Calculated properties

Calculations on a two-dimensional structure of In₂SeS (-1.5% biaxial strain in its plane) with GGA-PBE (remark: doubtful) yield an electron affinity (EA) of 4.6 eV.
Calculations on Ga6Al2TeSe7 [P3m1] (+1% biaxial strain in the (10-10) plane) with PBE+D3(BJ) (remark: doubtful) yield an effective mass of electrons of 0.40 mₑ.
With GGA-PBEsol, we obtain for TaNbP₂ [Imm2] (+3% biaxial strain in the (001) plane) (remark: without LO-TO splitting) a highest optical phonon frequency at Γ of 390 cm-1.
With LDA, we obtain for Ni2STe [R3m] (-2.4% biaxial strain in the (0001) plane) a volume of 16 Å³ per atom.
With LDA, we obtain for KLiBi₂O₆ [R3m] (remark: doubtful: it includes the strain energy of another functional's geometry) a formation energy from the elements of -1.2 eV/atom.
Calculations on cubic AlSb (+1.6% uniaxial strain along [110], other dimensions held) with PET-MAD-S 1.6 (machine-learned potential) yield a min. optical phonon freq. at Γ (imag. as negative) of 297.0 cm-1.
Calculations on IrSbS [Pca2₁] with PET-OMat-S+D3(BJ) (machine-learned potential) yield a formation energy from the elements of -0.6 eV/atom.
With PET-OMat-S (machine-learned potential), we obtain for SnSiO₄ [Cmmm] (-2% biaxial strain in the (001) plane) a volume of 10 Å³ per atom.
Calculations on HfTiAg [I4mm] (-1% biaxial strain in the (100) plane) with LDA yield a DOS near EF (about ±0.2 eV) of 0.505 states/eV per atom and an average vF of 4.041 10⁵ m/s.
Calculations on In2GaP2As [P3m1] (+2% biaxial strain in the (10-10) plane) with PET-OMAD-S (machine-learned potential) yield an E_strained − E_unstrained of 7.200 meV per atom and a mean in-plane normal stress in the tension-positive convention of 2.288 GPa.
With PET-OMAD-S (machine-learned potential), we obtain for cubic perovskite KPbCl₃ (remark: without LO-TO splitting) a highest optical phonon frequency at Γ of 145 cm-1.
Calculations on CdHgSe₂ [R3m] with rSCAN (remark: doubtful: it includes the strain energy of another functional's geometry) yield a formation energy from the elements of -0.5 eV/atom.
Calculations on YSc₂Al₂N₅ [R3m] (+1.5% biaxial strain in the (10-10) plane) with GGA-PBE (remark: doubtful: the gap is so narrow that the bands may be inverted) yield an effective mass of electrons of 0.32 mₑ.
Calculations on HfVTi2O8 [Cmm2] (+0.5% biaxial strain in the (100) plane) with optB86b-vdW yield a maximum local spin moment of 0.899 Bohr magnetons.
With r2SCAN+rVV10, we obtain for Hf₃ZrS₆Se₂ [Pm] (+4.5% biaxial strain in the (001) plane) an effective mass of electrons of 0.66 mₑ.
Calculations on FeNiO₃ [R3̄] with GGA-PBE yield a lattice parameter a of 4.872 Å, a lattice parameter c of 13.43 Å, a mass density of 5.867 g/cm3 and an average nearest-neighbor distance of 1.898 Å.
Calculations on CoSnH3 [Cmcm] (+3% uniaxial strain along [001]) with PBE+D3(BJ) yield a DOS near EF (about ±0.2 eV) of 0.394 states/eV per atom, an E_strained − E_unstrained of 2.136 meV per atom and a uniaxial stress (+ tensile, − compressive) of 2.459 GPa.
Calculations on PdPtSi [P6̄2m] with r2SCAN+rVV10 (remark: doubtful: it includes the strain energy of another functional's geometry) yield a formation energy from the elements of -0.7 eV/atom.
With PET-OMat-S (machine-learned potential), we obtain for Li₂Mn₃VO₈ [C2/m] a Hill shear modulus of 54.34 GPa, a modulus of elasticity (Hill average) of 140.2 GPa, a νH of 0.290, a speed of sound (longitudinal, polycrystalline) of 6.808 km s⁻¹, an aggregate shear-wave velocity VS of 3.703 km s⁻¹ and a ΘD (elastic) of 558.1 K.
With LDA, we obtain for Sc3B5N8 [Pmm2] a calculated bandgap energy of 0.0 eV.
Calculations on Ir₂CoNiAl₄ [P4/mmm] with GGA-PBEsol yield a total magnetic moment per atom of 0.0 μB per atom.
With HSE06@PBE, we obtain for Mo₂Se₃Te [P3m1] (+1.5% biaxial strain in the (0001) plane) a calculated bandgap energy of 1.0 eV. In the lab, Mo2Se3Te (alloy, P63/mmc) shows an optical gap of 1.42 eV (1 layer, photoluminescence peak).
Calculations on FeMn2Sn [Fm-3m] with PET-OMat-S (machine-learned potential) yield a volume of 15 Å³ per atom.
With r²SCAN, we obtain for tetragonal BaTiO₃ (-1% biaxial strain in the (001) plane) a volume of 13 Å³ per atom. In experiments on unstrained BaTiO3 (P4mm), the volume is 12.81 Å³/atom (298 K, diffraction).
Calculations on w-BN (+2% biaxial strain in the (11-20) plane, other dimensions held) with GGA-PBEsol yield an E_strained − E_unstrained of 14.51 meV per atom and a mean in-plane normal stress in the tension-positive convention of 19.47 GPa.
Calculations on CrCo₂Al [Fm3̄m] (+0.8% biaxial strain in the (001) plane) with PET-OMat-S (machine-learned potential) yield a volume of 12 Å³ per atom.
With rVV10, we obtain for a sheet of GeSb2S2Te2 (+1.6% biaxial strain in its plane) (remark: without LO-TO splitting) a highest optical phonon frequency at Γ of 221 cm-1.
Calculations on La₅YO₉ [Cm] (-3.6% biaxial strain in the (010) plane, other dimensions held) with r²SCAN yield a calculated bandgap energy of 4.3 eV.
With SevenNet-0 (machine-learned potential), we obtain for ZrTiMn [Imma] (remark: doubtful: it relaxed to a cell whose proportions differ from the given one's by over 8%) a min. optical phonon freq. at Γ (imag. as negative) of -57.69 cm-1.
Calculations on rock-salt SrO (at 2 GPa) with GGA-PBE yield a calculated bandgap energy of 3.3 eV. In the lab, SrO (Fm-3m) at ambient pressure shows a band gap of 5.7 eV.
Calculations on Sr₂HfZrO₆ [P2₁/c] (+2.4% biaxial strain in the (001) plane) with HSE06@PBE yield a calculated bandgap energy of 5.5 eV.
Calculations on CoO [P4₂/mmc] with LDA (remark: without LO-TO splitting) yield a highest optical phonon frequency at Γ of 642 cm-1. In experiments on CoO (Fm-3m), the highest zone-centre phonon is 335.2 cm⁻¹ (295 K, infrared reflectivity).